{"formula": "Ag₂TaSbO₆", "sg": "R3̄", "xc": "SevenNet-l3i5 (machine-learned potential)", "remark": "without LO-TO splitting", "highest Γ-point phonon frequency [1/cm]": 832}
{"formula": "GeTaCSn", "sg": "P3m1", "xc": "GGA-PBE", "remark": "without LO-TO splitting", "highest Γ-point phonon frequency [1/cm]": 648}
{"formula": "TiSi2", "sg": "Fm-3m", "xc": "PET-OMat-S (machine-learned potential)", "remark": "without LO-TO splitting", "highest Γ-point phonon frequency [1/cm]": 308}
{"formula": "SrGeS₃", "sg": "R32", "xc": "MACE-MPA-0 (machine-learned potential)", "remark": "without LO-TO splitting", "highest Γ-point phonon frequency [1/cm]": 331}
{"formula": "Sb2Te3", "sg": "R-3m", "case": "+2% biaxial strain in the (0001) plane", "experiment": "unstrained Sb2Te3 (rhombohedral, R-3m): highest zone-centre phonon = 165 cm⁻¹ (Raman spectroscopy)", "xc": "PET-OMat-S+D3(BJ) (machine-learned potential)", "remark": "without LO-TO splitting", "highest Γ-point phonon frequency [1/cm]": 155}
{"formula": "t-elemental selenium", "experiment": "highest zone-centre phonon = 237 cm⁻¹ (trigonal selenium, single crystal, A1, Raman)", "xc": "PET-MAD-S 1.6+D3(BJ) (machine-learned potential)", "remark": "doubtful: it relaxed to a cell whose proportions differ from the given one's by over 8%; without LO-TO splitting", "highest Γ-point phonon frequency [1/cm]": 221}
{"formula": "CdHgSTe", "sg": "P3m1", "xc": "GGA-PBE", "remark": "without LO-TO splitting", "highest Γ-point phonon frequency [1/cm]": 239}
{"formula": "CaCdO₂", "sg": "P4/mmm", "xc": "MACE-MPA-0 (machine-learned potential)", "remark": "without LO-TO splitting", "highest Γ-point phonon frequency [1/cm]": 582}
{"formula": "Ta₃Si₅", "sg": "P4/mmm", "xc": "PET-OMAD-S (machine-learned potential)", "remark": "without LO-TO splitting", "highest Γ-point phonon frequency [1/cm]": 337}
{"formula": "BaCaLaAsO₆", "sg": "F4̄3m", "xc": "MACE-MPA-0 (machine-learned potential)", "remark": "without LO-TO splitting", "highest Γ-point phonon frequency [1/cm]": 731}
{"formula": "rock-salt aluminium arsenide", "experiment": "AlAs (zinc blende, F-43m): highest zone-centre phonon = 363 cm⁻¹ (Raman)", "xc": "PBEsol+D3", "remark": "without LO-TO splitting", "highest Γ-point phonon frequency [1/cm]": 206}
{"formula": "Al2PAs", "sg": "R3m", "case": "+1.5% uniaxial strain along [11-20], other dimensions held", "xc": "GGA-PBE", "remark": "without LO-TO splitting", "highest Γ-point phonon frequency [1/cm]": 403}